| Compound | Symmetry | System | Functional | Remark | Atomic volume [A^3/atom] | measured |
|---|---|---|---|---|---|---|
| Al3Zn5P4 (aluminum zinc phosphide) | No. 8 | - | DFT-PBEsol | - | 15.9 | - |
| LaIBr2 | No. 36 | - | SevenNet-l3i5+D3(BJ) (machine-learned potential) | - | 33.4 | - |
| Ca2Sn3O8 (calcium tin oxide) | No. 12 | uniaxially strained by -2% along [010] | DFT-r2SCAN | - | 13.7 | - |
| Ti3Co2Ir3 | P-62m | -3.6% uniaxial strain along [0001] | r2SCAN+SOC | - | 13.4 | - |
| W4Se5STe2 | No. 1 | - | SevenNet-0+D3(BJ) (machine-learned potential) | - | 21.1 | - |
| Zn-In-Ga compound Zn2InGa | No. 123 | - | rVV10 | doubtful: it relaxed to a cell whose proportions differ from the given one's by over 8% | 20.2 | - |
| SrMg2Sn2 | I4/mmm | - | PET-MAD-S 1.6 (machine-learned potential) | - | 28.9 | - |
| Ta-Nb-W-Mo compound TaNb2W2Mo | No. 38 | - | DFT-PBEsol | - | 16.4 | - |
| BaCaAuAs | F-43m | - | PET-OMAD-S (machine-learned potential) | - | 26.8 | - |
| NbTaCN | No. 164 | - | DFT-HSE06 | - | 11.2 | - |
| Cu2C (copper carbide) | No. 225 | - | DFT (LDA) | - | 9.7 | - |
| Ca2MgNBi | No. 123 | - | MS2 | - | 21.3 | - |
| AuAs (gold arsenide) | No. 139 | - | PET-MAD-S 1.6 (machine-learned potential) | - | 20.1 | - |
| SeOF2 | No. 1 | at p = 3 GPa | rVV10 | - | 14.3 | SeOF2 (Pca21) at ambient pressure: volume = 16.44 Å³/atom (diffraction) |
| InSr2O3H | No. 107 | - | DFT-PBEsol | - | 15.5 | - |
| BeO (beryllium oxide) | No. 136 | uniaxially strained by +2% along [110] | DFT-HSE06 | - | 7.2 | unstrained BeO (P42/mnm): volume = 6.97 Å³/atom (diffraction) |